Simulation summary

Q: What does PET-OMat-S (machine-learned potential) give for BVCSn [P3m1] (remark: without LO-TO splitting)?
A: The highest zone-center phonon frequency is 800 cm-1.

Task: estimate the r²SCAN result for the platinum iridium silicide Pt3IrSi4 [Cm] (under uniaxial strain of -1.5% in the [001] direction).
Answer: volume 14.7 Å³/atom

Task: estimate the PET-MAD-S 1.6 (machine-learned potential) result for the indium gallium oxide InGaO3 [R3c] (biaxial ε∥ = -0.8%, (0001) plane).
Answer: energy relative to the unstrained cell 1.885 meV/atom and mean in-plane stress, positive in tension -3.452 GPa

Task: estimate the LAK result for intermetallic Mn2FePt3 [Pmmm] (lattice parameters set to Mn2FeNi3 values).
Answer: calculated band gap 0.00 eV

Q: What does vdW-DF-cx give for the hafnium titanium telluride Hf2TiTe6 [P-3m1]?
A: The formation energy is -0.80 eV/atom.

Q: What does GFN1-xTB (tight binding) give for Ti2VCN2 [C2/m] (biaxial ε∥ = -1%, (100) plane)?
A: The volume is 8.6 Å³/atom.

Q: What does GGA-PBEsol give for GeHf5N8 [R-3m]?
A: The mean electron effective mass is 0.26 m_e.

Q: What does PBE+SOC give for a nanosheet of ordered Cd0.5Zn0.5F2 (+1.2% uniaxial strain along the shortest lattice vector) (remark: doubtful)?
A: The hole mass (harmonic mean over directions) is 3.091 m_e.

Q: What does MEAM (force field) give for B2 PtAl [Pm-3m] (+1.5% biaxial strain in the (001) plane)?
A: The energy relative to the unstrained cell is 2.640 meV/atom and the mean in-plane stress, positive in tension is 1.763 GPa.

Q: What does WC give for the chromium selenide CrSe [P63/mmc]?
A: The volume is 17.5 Å³/atom.
As measured, CrSe (P63/mmc) has a volume of 17.69 Å³/atom (diffraction).

Task: estimate the MACE-MPA-0 (machine-learned potential) result for VHfZrNbO8 [I-4] (P = 4.5 GPa).
Answer: volume 10.9 Å³/atom

Task: estimate the GGA-PBE result for the cadmium copper oxide CdCuO2 [R3m] (under uniaxial strain of -0.5% in the [0001] direction).
Answer: lattice constant a 3.408 Å, lattice constant c 16.89 Å, density 6.098 g/cm³, mean distance to the nearest neighbour 2.036 Å and longest distance from Cu to its first shell of neighbours 2.027 Å

Q: What does MACE-MPA-0 (machine-learned potential) give for CrAlHfN3 [I4mm] (remark: without LO-TO splitting)?
A: The highest zone-center phonon frequency is 603 cm-1.

Task: estimate the rigid-ion Morse (force field) result for ordered Sr0.5Ca0.5SnO3 [Imm2] (remark: without LO-TO splitting).
Answer: highest zone-center phonon frequency 850 cm-1

Q: What does GGA-PBEsol give for cubic perovskite SrNbO3 (lattice parameters set to BaNbO3 values)?
A: The bulk modulus is 154 GPa.

Task: estimate the GGA-PBEsol result for the molybdenum iron tin germanide Mo3Fe3SnGe [Pm].
Answer: net magnetic moment 0.81 μB/atom